First-principles data

| formula | symmetry | case | theory | mean atomic volume [Å^3/atom] | measured |
|---|---|---|---|---|---|
| orthorhombic BaO₂ | Cmcm, No. 63 | - | DFT-PBEsol | 20.6 | BaO2 (I4/mmm): volume 16.52 Å³/atom (diffraction) |
| trigonal ZrTiN₂ | P3̄m1, No. 164 | (4,4) superlattice | PET-OMat-S (machine-learned potential) | 10.9 | - |
| rhombohedral Mo₂S₂TeSe | R3m, No. 160 | (1,1) superlattice | DFT (LDA) | 19.3 | - |
| tausonite (SrTiO₃) | - | - | DFT-r2SCAN | 12.0 | volume 11.91 Å³/atom (diffraction) |
| hexagonal PdIr | P6̄m2, No. 187 | (1,1) superlattice | PET-OMAD-S (machine-learned potential) | 14.3 | - |
| Zr2NiPtGe2 | P-4m2 | 4 + 4 superlattice | PET-OMat-S (machine-learned potential) | 18.5 | - |
| monoclinic Ge₂TeS₃ | C2, No. 5 | - | DFT-PBE | 28.7 | - |
| hexagonal W₂CrMoN₄ | P6̄m2, No. 187 | (2,2) superlattice | DFT-PBEsol | 9.5 | - |
| tetragonal Cs₂CdPbBr₆ | P4/mmm, No. 123 | (2,2) superlattice | PET-OMAD-S (machine-learned potential) | 36.9 | - |
| trigonal CoNiAsP | P3̄m1, No. 164 | (4,4) superlattice | SevenNet-0 (machine-learned potential) | 13.0 | - |
| orthorhombic PtPdGe₂ | Pmn2₁, No. 31 | - | optB88-vdW | 17.1 | - |
| CuPt-ordered Ga₂PAs | - | - | WC | 21.8 | - |
| cubic Ta₂MoCo | Fm3̄m, No. 225 | - | MACE-MPA-0 (machine-learned potential) | 15.5 | - |
| orthorhombic Cu₂NiSn | Cmcm, No. 63 | - | SevenNet-0 (machine-learned potential) | 13.8 | Cu2NiSn (Fm-3m): volume 13.26 Å³/atom (diffraction) |
| trigonal Co₃Ni₃N₂ | P312, No. 149 | (2,2) superlattice | DFT-PBEsol | 9.3 | - |
| trigonal Pb₂FeSe₂Te | P3m1, No. 156 | - | PET-OMat-S (machine-learned potential) | 26.9 | - |